crystal & space group & measured & theory & volume per atom [Å³ per atom] \\
\hline
Mg3Ni4O8 & R-3m & - & r²SCAN+U & 9.6 \\
Ag2ZnGeTe4 & I-4 & - & r²SCAN+rVV10 & 30.0 \\
ordered In0.4Al0.6Sb & Cmc21 & - & r²SCAN+rVV10 & 31.2 \\
CdGa18P18S & P1 & - & r²SCANh & 20.4 \\
GaGe2Si2As & P3m1 & - & DFT-r2SCAN & 21.8 \\
CoTaO4 & P21/c & - & r²SCAN+rVV10 & 10.2 \\
ScIrTe3 & Pca21 & - & DFT-r2SCAN & 25.8 \\
Ba3CaMg5Bi6 & P31m & - & DFT-r2SCAN & 35.4 \\
Cu2Mg2CdTe4 & P-3m1 & - & r²SCAN+rVV10 & 23.9 \\
HfTaN2 & P4/mmm & - & DFT-r2SCAN & 11.1 \\
RbCuTeS3 & P21/c & - & r²SCAN+rVV10 & 25.0 \\
Tl2CdSiTe4 & I-42m & - & r²SCAN+rVV10 & 31.5 \\
ZnHf2Se4 & Fd-3m & - & DFT-r2SCAN & 23.2 \\
ordered Mg0.8Hg0.2S & I4/m & - & DFT-r2SCAN & 18.5 \\
MgInAlSnSb4 & I-4 & - & DFT-r2SCAN & 33.4 \\
Na2MgCd3Al2Te8 & P1 & - & DFT-HSE06 & 34.9 \\
sodium metaborate & R-3c & - & DFT-r2SCAN & 17.4 \\
Mg6Cd2SeS7 & I4/mmm & - & DFT-r2SCAN & 18.8 \\
TiGeTe3 & R3m & - & r²SCAN+D4 & 28.0 \\
Sn(PF6)2 & Pa-3 & - & HSE06+D3 & 13.2 \\
AlAs & P42/mnm & AlAs (F-43m): volume 22.67 Å³/atom (diffraction) & r²SCAN+rVV10 & 23.8 \\
K2HfReO6 & P-6m2 & - & r²SCAN+rVV10 & 14.0 \\
CaScTa2O3N3 & R3 & - & DFT-HSE06 & 12.0 \\
WTe2 & P63/mmc & - & HSE06+D3 & 23.0 \\